C11b Hf2Cu, (001) facet, t_film = 5.6 Å by PBE => theoretical bandgap energy 0.00 eV
Hf2TiS6 (C2/m, No. 12) by rev-vdW-DF2 => theoretical bandgap energy 0.38 eV
θ-alumina, (100) facet, t_film = 11.5 Å by PBEsol => theoretical bandgap energy 4.32 eV; vs experiment: bulk Al2O3 (θ, C2/m): band gap 7.4 eV
InGaAlAs3 (P3m1, No. 156), (11-20) facet, t_film = 8.2 Å by HSE06 => theoretical bandgap energy 1.73 eV
Ti2NiSn (Ama2, No. 40), (100) facet, t_film = 9.1 Å by PBE => theoretical bandgap energy 0.00 eV
YCoC2 (Amm2), (010) surface, 6.8 Å film by PBE => theoretical bandgap energy 0.00 eV
zinc-blende SiGe (F-43m) by HSEsol => theoretical bandgap energy 1.07 eV; vs experiment: Si0.5Ge0.5 (alloy, amorphous): optical gap 1.45 eV (film, hydrogenated a-Si,Ge:H, about 50 at.% Ge, glow discharge, Tauc plot)
BaNi2As2 (C2/m, No. 12), (001) facet, t_film = 4.0 Å by PBE => theoretical bandgap energy 0.00 eV; vs experiment: bulk BaNi2As2 (C2/m): band gap 0 eV (a metal, no gap)
Ge2Si (Imma, No. 74), (100) facet, 7.9 Å layer with hydrogen surface passivation by LDA => theoretical bandgap energy 1.26 eV
ilmenite-type lithium niobate by HSE06 => theoretical bandgap energy 5.47 eV; vs experiment: LiNbO3 (R3c): optical gap 3.9 eV (single crystal, 298 K, approximate, absorption edge near 320 nm, undoped, unreduced)
Bi2O2Se (bismuth oxyselenide) (I4/mmm, No. 139), (100) facet, t_film = 7.7 Å by PW91 => theoretical bandgap energy 1.47 eV
Sr2Pb3 (P4/mbm, No. 127), (100) facet, t_film = 8.4 Å by optB88-vdW => theoretical bandgap energy 0.00 eV
HfSnGe4Si2O16 (C2/m, No. 12) by HSE06@PBE => theoretical bandgap energy 4.02 eV
LaScO3 (lanthanum scandate) (R-3c, No. 167) by PW91 => theoretical bandgap energy 4.10 eV; vs experiment: LaScO3 (Pnma): band gap 6.0 eV (onset of optical conductivity)
NiGa2Se4 (I-42m, No. 121), (101) facet, t_film = 14.8 Å by PBE => theoretical bandgap energy 0.00 eV
CSi3 (P3m1, No. 156) by optB88-vdW => theoretical bandgap energy 0.00 eV